Simulation summary

Compound  Symmetry  System  measured  Theory  Remark  Result
FeSi2  P4/mmm  -1% uniaxial strain along [001]  unstrained FeSi2 (P4/mmm): volume 12.88 Å³/atom (diffraction)  PET-OMat-S (machine-learned potential)  -  average volume per atom 12 Å^3/atom
Sr2GaNbO6  I4/m  -  -  EV93  doubtful  electron effective mass 1.55 m_e
SnCl3  C2/m  at 2 GPa  -  PET-OMAD-S+D3(BJ) (machine-learned potential)  doubtful: the cells may differ in a second way, such as a distortion that only some of them made, so their differences needn't come from the stated change; without LO-TO splitting  highest-frequency Γ mode without LO–TO splitting 381 cm⁻¹
ScYO4  Cm  -  -  revTPSS  -  formation energy -3.0 eV per atom
Ca3Zn2Ga  P4/mmm  +1% biaxial strain in the (100) plane, other dimensions held  -  PBEsol  -  computed Eg 0.0 eV
ordered PbS0.5Se0.5  R-3m  -  -  AM05  -  average volume per atom 28 Å^3/atom
Hf3MnP4  P3m1  -  -  SevenNet-l3i5 (machine-learned potential)  -  elastic constant C44 97.75 GPa; Hill-averaged Poisson ratio 0.320; longitudinal acoustic velocity (polycrystalline average) 5.239 km/s; polycrystalline transverse sound velocity 2.693 km/s; θD from the mean sound velocity 352.3 K
Pb2BiInS5  Cmc21  -  -  vdW-DF-cx  doubtful: it includes the strain energy of another functional's geometry  formation energy -0.6 eV per atom
Zn2InNO2  Cmc21  -  -  PET-OMat-S (machine-learned potential)  without LO-TO splitting  highest-frequency Γ mode without LO–TO splitting 571 cm⁻¹
In2Ga3BSb6  Pmm2  -  -  PET-OMat-S (machine-learned potential)  -  θD from the mean sound velocity 226.5 K
Sc3Co2Ga  P4/mmm  -1.2% uniaxial strain along [001]  -  r2SCAN  -  net magnetic moment μ 0.2 Bohr magnetons per atom
sanmartinite (ZnWO4)  -  -  -  HSE06  -  computed Eg 4.5 eV
Ga3AlP3Sb  Amm2  on the lattice of Ga3AlAs3Sb  -  HSE06  without LO-TO splitting  highest-frequency Γ mode without LO–TO splitting 351 cm⁻¹
ordered CdS0.75Te0.25  P-4m2  -  -  vdW-DF2  -  frequency of the lowest Γ-point optical mode (negative values denote imaginary frequencies) 29.21 cm⁻¹
Mg3MnSe2Te2  R3m  -  -  PBEsol  not the ground state  computed Eg 0.2 eV
CsOsF6  R-3  +1.5% uniaxial strain along [1-100]  -  r2SCAN  -  net magnetic moment μ 0.4 Bohr magnetons per atom